r2SCAN+rVV10 run on 2H-MoTe2, under an applied pressure of 3 GPa (remark: without LO-TO splitting) finished: highest-frequency Γ mode without LO–TO splitting = 299 cm^-1 [experiment: MoTe2 (P63/mmc) at ambient pressure: highest zone-centre phonon = 290 cm⁻¹ (micro-Raman)]
HISS run on Cu2HgSiSe4 (space group I-42m) finished: volume = 22 A^3/atom
DFT-PBEsol run on CoPdAg2In (space group P3m1), (0001) in-plane biaxial strain of +1.6% finished: theoretical band gap = 0.0 eV
SCAN run on HfMnRuRh (space group F-43m) (remark: doubtful: it includes the strain energy of another functional's geometry) finished: formation enthalpy = -0.7 eV per atom
DFT (r2SCAN) run on Bi2Te2O7 (space group C2/m), uniaxial strain ∥ [100]: +2%, transverse dimensions constant (remark: without LO-TO splitting) finished: highest-frequency Γ mode without LO–TO splitting = 713 cm^-1
HISS run on NaIn2BiI6 (space group R3) finished: bulk modulus B0 = 12 GPa
DFT (LDA) run on PdIn2 (space group Fm-3m) finished: c44 = 30.61 GPa, Poisson's ratio (Hill) = 0.370, longitudinal wave velocity of the polycrystalline aggregate = 3.946 km/s, transverse acoustic velocity vT in polycrystalline form = 1.791 km/s, elastic-constant Debye temperature TD = 219.0 K
rVV10 run on HfCo2Ag (space group P4/mmm) finished: formation enthalpy = -0.1 eV per atom
HSEsol run on WPdPt (space group Cmcm), (100) in-plane biaxial strain of +3.6% finished: theoretical band gap = 0.0 eV
DFT (r2SCAN) run on Ca3Mg3Ag2Au4 (space group Cm) finished: crystallographic density Dx = 7.434 g/cm3, mean nearest-neighbour (NN) spacing = 2.817 Å, a = 8.111 Å, b-axis lattice constant = 14.08 Å, unit-cell parameter c = 5.422 Å, interaxial angle β in the conventional cell = 120.3 deg
PBEsol+SOC run on CoPdNi4 (space group Cmmm) finished: magnetic moment per atom = 0.8 μ_B/atom
DFT (r2SCAN) run on MnCo2Sn3 (space group Cmmm), +1% biaxial strain in the (100) plane finished: volume = 18 A^3/atom